formula; symmetry; system; theory; remark; result; measured
pyrochlore indium germanate; -; +1.5% biaxial strain in the (111) plane; DFT-HSE06; -; "calculated minimum vertical band gap 3.070 eV; ΔE vs. the undeformed cell 4.048 meV per atom; average of the two in-plane principal stresses (tension taken as positive) 4.322 GPa"; unstrained In2Ge2O7 (C2/m): band gap = 4.43 eV
Tl2LiAlH6; Fm-3m, no. 225; -; DFT-HSE06; -; "calculated minimum vertical band gap 2.403 eV; directional harmonic mean hole mass ⟨1/m_h*⟩⁻¹ 0.398 m_e; median optical transition energy E_med 5.708 eV"; -
cubic SnTiO3; Pm-3m, no. 221; started as Pm-3m; WC; -; calculated minimum vertical band gap 1.074 eV; -
KAg2PO4; I-42m, no. 121; -; DFT-PBEsol; -; calculated minimum vertical band gap 1.622 eV; -
Sb4As2TeS3; Cm, no. 8; -0.8% uniaxial strain along [010]; rev-vdW-DF2; doubtful: the gap is so narrow that the bands may be crossed or inverted; calculated minimum vertical band gap 0.074 eV; -
LaSO; Cmce; +2.4% shear strain between [100] and [001]; GW (G0W0 from r²SCAN); -; calculated minimum vertical band gap 3.858 eV; -
LiCuIn2Se4; I-42m, no. 121; -; DFT-HSE06; -; calculated minimum vertical band gap 1.335 eV; LiCuIn2Se4 (alloy, I-42d): band gap = 1.5 eV
HfS2I2; P-1, no. 2; -; DFT (LDA); -; calculated minimum vertical band gap 1.393 eV; -
potassium dititanate; C2/m, no. 12; -; DFT-PBEsol; -; calculated minimum vertical band gap 3.304 eV; -
Mg2AuAlTe4; I-42m, no. 121; -; DFT-HSE06; -; calculated minimum vertical band gap 2.049 eV; -
Ag2CaI4; C2/m, no. 12; -; DD-r²SCANH; -; calculated minimum vertical band gap 4.033 eV; -
Li2InAlSSe3; P1; -; PBE0; -; "calculated minimum vertical band gap 4.030 eV; median optical transition energy E_med 7.686 eV"; -
tantalum pentoxide; C2/m, no. 12; +4.5% shear strain between [001] and [010]; DFT-HSE06; -; "calculated minimum vertical band gap 4.834 eV; median optical transition energy E_med 9.630 eV; ΔE vs. the undeformed cell 2.672 meV per atom; σ_shear 1.062 GPa"; unstrained Ta2O5 (Amm2): band gap = 4.0 eV (powder, diffuse reflectance)
BaSrLaBiO6; Cm; -; GW (G0W0 from r²SCAN); -; "calculated minimum vertical band gap 4.125 eV; median optical transition energy E_med 9.654 eV"; -
Ca5MgTe5S; Cm, no. 8; +0.75% biaxial strain in the (100) plane; HSE12; -; calculated minimum vertical band gap 3.119 eV; -
Se; C2221; -2% uniaxial strain along [010]; HSE12; -; "calculated minimum vertical band gap 2.355 eV; directional harmonic mean hole mass ⟨1/m_h*⟩⁻¹ 0.829 m_e"; "unstrained Se (P3221): smallest direct gap = 1.95 eV (at an unstated temperature); unstrained Se (trigonal, P3121): hole mass = 1.4 m_e (density-of-states)"
Bi2GeO5; Cmc21; +2% biaxial strain in the (100) plane; r²SCAN+D3(BJ); -; calculated minimum vertical band gap 2.894 eV; Bi2GeO5 (orthorhombic, Cmc21): optical gap = 3.35 eV (powder, nanostructure, from absorption edge near 370 nm, nanosheet microflowers, UV-vis diffuse reflectance)
NaAgTa2N4; P1, no. 1; -; MGGAC; -; calculated minimum vertical band gap 2.430 eV; -
Cd2SbPO6; Cmcm, no. 63; -; HSE12s; -; calculated minimum vertical band gap 4.063 eV; -
NaAgTlPO4; I-4, no. 82; -; WC; -; calculated minimum vertical band gap 2.684 eV; -
In4SiS4; Cc, no. 9; +2% uniaxial strain along [010], other dimensions held; DFT-HSE06; -; calculated minimum vertical band gap 1.079 eV; -
Ca2HfO4; I4/mmm, no. 139; -; DFT-r2SCAN; -; calculated minimum vertical band gap 4.445 eV; -
IrSiP; Pmn21, no. 31; +1.5% biaxial strain in the (010) plane; HSEsol; -; calculated minimum vertical band gap 1.263 eV; -
Hf2SnSe6; C2/m, no. 12; -; SOGGA; -; calculated minimum vertical band gap 0.712 eV; -
ZnO2; Pa-3; +1.5% uniaxial strain along [111]; RS-DDH; -; calculated minimum vertical band gap 5.222 eV; -
germanium disulfide; I-42d, no. 122; +2% biaxial strain in the (100) plane, other dimensions held; DFT-HSE06; -; "calculated minimum vertical band gap 3.807 eV; ΔE vs. the undeformed cell 3.784 meV per atom; average of the two in-plane principal stresses (tension taken as positive) 1.179 GPa"; -
AgIn2F7; R-3m, no. 166; -2.25% uniaxial strain along [0001], other dimensions held; DFT-HSE06; -; "calculated minimum vertical band gap 2.695 eV; ΔE vs. the undeformed cell 3.658 meV per atom; uniaxial stress (tension positive) -3.241 GPa"; -
Cs4CdSc2Cl12; R-3m, no. 166; +1.12% shear strain between [11-20] and [1-100]; DFT-HSE06; -; "calculated minimum vertical band gap 5.016 eV; ΔE vs. the undeformed cell 0.154 meV per atom; σ_shear 0.125 GPa"; -
HfSn2SSe5; P3m1, no. 156; -1.5% uniaxial strain along [1-100]; B1WC; -; calculated minimum vertical band gap 1.787 eV; -
Zn2SiSe4; Fd-3m, no. 227; -; DFT-HSE06; -; calculated minimum vertical band gap 0.275 eV; -
Hg2MgSTe2; I-4m2; +1% biaxial strain in the (110) plane, other dimensions held; DFT-HSE06; -; "calculated minimum vertical band gap 0.902 eV; ΔE vs. the undeformed cell 1.742 meV per atom; average of the two in-plane principal stresses (tension taken as positive) 0.894 GPa"; -
Mg2Pb5S5Se2; Cm; -3% uniaxial strain along [010], other dimensions held; DFT (LDA); -; calculated minimum vertical band gap 0.602 eV; -